Li4GeTcO6 [C2] by r²SCAN shifted to the HSE06 gap => refractive index at long wavelengths 1.98, electronic permittivity 3.92, refractive index at 589 nm 2.03, birefringence at long wavelengths 0.140, birefringence at 589 nm 0.170, Abbe number 26
Tl3BiSc2S6 [C2/m] by r²SCAN shifted to the HSE06 gap + SOC => refractive index at long wavelengths 3.09, electronic permittivity 9.56, refractive index at 589 nm 3.84, birefringence at long wavelengths 0.078, birefringence at 589 nm 0.029, onset of direct absorption at 1 per μm 1.86 eV
Na4UMo4O16 [I41/a] by r²SCAN+U shifted to the HSE06 gap => refractive index at long wavelengths 1.90, electronic permittivity 3.59, refractive index at 589 nm 1.94, birefringence at long wavelengths 0.012, birefringence at 589 nm 0.012, Abbe number 27
C11H17N5O5 [C2] by r²SCAN+rVV10 shifted to the HSE06 gap => refractive index at long wavelengths 1.71, electronic permittivity 2.93, refractive index at 589 nm 1.75, birefringence at long wavelengths 0.283, birefringence at 589 nm 0.336, Abbe number 23
CsCeSnSe3 [P21/m] by r²SCAN+rVV10 shifted to the HSE06 gap => refractive index at long wavelengths 2.39, electronic permittivity 5.70, refractive index at 589 nm 2.59, birefringence at long wavelengths 0.345, birefringence at 589 nm 0.526, onset of direct absorption at 1 per μm 1.67 eV
KTl2VF6 [P21/c] by r²SCAN+U shifted to the HSE06 gap => refractive index at long wavelengths 1.66, electronic permittivity 2.74, refractive index at 589 nm 1.68, birefringence at long wavelengths 0.015, birefringence at 589 nm 0.016, Abbe number 46
Sn3TeS8 [R-3m] by r²SCAN+rVV10 shifted to the HSE06 gap => refractive index at long wavelengths 3.00, electronic permittivity 9.01, refractive index at 589 nm 3.34, birefringence at long wavelengths 0.338, birefringence at 589 nm 0.356, onset of direct absorption at 1 per μm 1.89 eV
HfZrO4 [P4/nbm] by r²SCAN shifted to the HSE06 gap => refractive index at long wavelengths 2.14, electronic permittivity 4.59, refractive index at 589 nm 2.18, birefringence at long wavelengths 0.039, birefringence at 589 nm 0.042, Abbe number 44
LaV2O6(IO3) [Pbcm] by r²SCAN shifted to the HSE06 gap => refractive index at long wavelengths 2.07, electronic permittivity 4.30, refractive index at 589 nm 2.14, birefringence at long wavelengths 0.074, birefringence at 589 nm 0.076, Abbe number 22
MgMn2Se3 [Immm] by r²SCAN shifted to the HSE06 gap => refractive index at long wavelengths 2.69, electronic permittivity 7.25, refractive index at 589 nm 2.90, birefringence at long wavelengths 0.038, birefringence at 589 nm 0.064, onset of direct absorption at 1 per μm 2.88 eV
Mg3SiO4F2 norbergite by r²SCAN shifted to the HSE06 gap => refractive index at long wavelengths 1.55, electronic permittivity 2.39, refractive index at 589 nm 1.56, birefringence at long wavelengths 0.015, birefringence at 589 nm 0.015, Abbe number 88; vs experiment: refractive index 1.573 (norbergite, at 589 nm)
Fr3P2Cl9 [P-3m1] by r²SCAN+rVV10 shifted to the HSE06 gap => refractive index at long wavelengths 2.04, electronic permittivity 4.17, refractive index at 589 nm 2.18, birefringence at long wavelengths 0.014, birefringence at 589 nm 0.029, Abbe number 8.2
RbKSiSeS2 [C2/m] by r²SCAN+rVV10 shifted to the HSE06 gap => refractive index at long wavelengths 1.94, electronic permittivity 3.75, refractive index at 589 nm 1.99, birefringence at long wavelengths 0.125, birefringence at 589 nm 0.149, Abbe number 22
CrThSe3 [Pnma] by r²SCAN shifted to the HSE06 gap => refractive index at long wavelengths 2.95, electronic permittivity 8.69, refractive index at 589 nm 3.60, birefringence at long wavelengths 0.173, birefringence at 589 nm 0.592, onset of direct absorption at 1 per μm 1.94 eV
Sr6Sb2AsP [P21/c] by r²SCAN+rVV10 shifted to the HSE06 gap => refractive index at long wavelengths 2.74, electronic permittivity 7.49, refractive index at 589 nm 3.59, birefringence at long wavelengths 0.069, birefringence at 589 nm 0.231, onset of direct absorption at 1 per μm 1.69 eV
La2SiBr2 [P-3m1] by r²SCAN+rVV10 shifted to the HSE06 gap => refractive index at long wavelengths 3.39, electronic permittivity 11.5, refractive index at 589 nm 2.42, birefringence at long wavelengths 0.907, birefringence at 589 nm 0.983, onset of direct absorption at 1 per μm 0.73 eV
FrAs4O6At [P6/mmm] by r²SCAN+rVV10 shifted to the HSE06 gap => refractive index at long wavelengths 2.11, electronic permittivity 4.44, refractive index at 589 nm 2.20, birefringence at long wavelengths 0.155, birefringence at 589 nm 0.190, Abbe number 16
CsRbAs2S4 [C2] by r²SCAN+rVV10 shifted to the HSE06 gap => refractive index at long wavelengths 2.28, electronic permittivity 5.20, refractive index at 589 nm 2.49, birefringence at long wavelengths 0.770, birefringence at 589 nm 1.087, onset of direct absorption at 1 per μm 2.79 eV
C8H14N4NiO8 [C2/c] by r²SCAN+rVV10 shifted to the HSE06 gap => refractive index at long wavelengths 1.76, electronic permittivity 3.09, refractive index at 589 nm 1.79, birefringence at long wavelengths 0.346, birefringence at 589 nm 0.383, Abbe number 31
Sr2LaAgSe4 [P2/m] by r²SCAN+rVV10 shifted to the HSE06 gap => refractive index at long wavelengths 2.42, electronic permittivity 5.87, refractive index at 589 nm 2.60, birefringence at long wavelengths 0.042, birefringence at 589 nm 0.053, onset of direct absorption at 1 per μm 2.87 eV
KAgIBr6 [P1] by r²SCAN+rVV10 shifted to the HSE06 gap => refractive index at long wavelengths 3.39, electronic permittivity 11.5, refractive index at 589 nm 2.17, birefringence at long wavelengths 3.055, birefringence at 589 nm 1.840, onset of direct absorption at 1 per μm 1.06 eV
Pb2CdI6 [P-31m] by r²SCAN shifted to the HSE06 gap + SOC => refractive index at long wavelengths 2.46, electronic permittivity 6.05, refractive index at 589 nm 2.72, birefringence at long wavelengths 0.097, birefringence at 589 nm 0.163, onset of direct absorption at 1 per μm 2.61 eV
GeO2 [C2/c] by r²SCAN shifted to the HSE06 gap => refractive index at long wavelengths 1.69, electronic permittivity 2.87, refractive index at 589 nm 1.71, birefringence at long wavelengths 0.009, birefringence at 589 nm 0.009, Abbe number 51; vs experiment: GeO2 (P42/mnm): electronic permittivity 4.4 (along c); GeO2 (hexagonal, P3121): size of the birefringence 0.04; GeO2 (quartz, P3121): refractive index 1.735
K2Pt(CN)4 [Pccn] by r²SCAN shifted to the HSE06 gap => refractive index at long wavelengths 1.72, electronic permittivity 2.96, refractive index at 589 nm 1.78, birefringence at long wavelengths 0.132, birefringence at 589 nm 0.058, Abbe number 12
SrNpTiO6 [P-31c] by r²SCAN shifted to the HSE06 gap => refractive index at long wavelengths 2.04, electronic permittivity 4.16, refractive index at 589 nm 2.10, birefringence at long wavelengths 0.220, birefringence at 589 nm 0.247, Abbe number 26
C7H15BF3N3O3S [P-1] by r²SCAN+rVV10 shifted to the HSE06 gap => refractive index at long wavelengths 1.59, electronic permittivity 2.51, refractive index at 589 nm 1.60, birefringence at long wavelengths 0.112, birefringence at 589 nm 0.121, Abbe number 52
Tl2TiI2Cl4 [I4/mmm] by r²SCAN+rVV10 shifted to the HSE06 gap => refractive index at long wavelengths 2.33, electronic permittivity 5.44, refractive index at 589 nm 2.64, birefringence at long wavelengths 0.053, birefringence at 589 nm 0.028, onset of direct absorption at 1 per μm 2.34 eV
TlMnPuCl6 [P-31c] by r²SCAN+U+rVV10 shifted to the HSE06 gap => refractive index at long wavelengths 1.73, electronic permittivity 2.99, refractive index at 589 nm 1.75, birefringence at long wavelengths 0.025, birefringence at 589 nm 0.027, Abbe number 44
FrAgPuSe3 [Cmcm] by r²SCAN+rVV10 shifted to the HSE06 gap => refractive index at long wavelengths 2.79, electronic permittivity 7.76, refractive index at 589 nm 2.26, birefringence at long wavelengths 0.686, birefringence at 589 nm 0.796, onset of direct absorption at 1 per μm 1.30 eV
Y3BiO6 [Cmc21] by r²SCAN shifted to the HSE06 gap + SOC => refractive index at long wavelengths 2.19, electronic permittivity 4.81, refractive index at 589 nm 2.33, birefringence at long wavelengths 0.105, birefringence at 589 nm 0.108, onset of direct absorption at 1 per μm 2.43 eV
KLi2Np3S8 [R3m] by r²SCAN+rVV10 shifted to the HSE06 gap => refractive index at long wavelengths 2.59, electronic permittivity 6.71, refractive index at 589 nm 2.59, birefringence at long wavelengths 0.446, birefringence at 589 nm 0.377, onset of direct absorption at 1 per μm 1.40 eV
RbTlMnBr4 [P21/m] by r²SCAN+U+rVV10 shifted to the HSE06 gap => refractive index at long wavelengths 1.87, electronic permittivity 3.48, refractive index at 589 nm 1.92, birefringence at long wavelengths 0.048, birefringence at 589 nm 0.054, Abbe number 24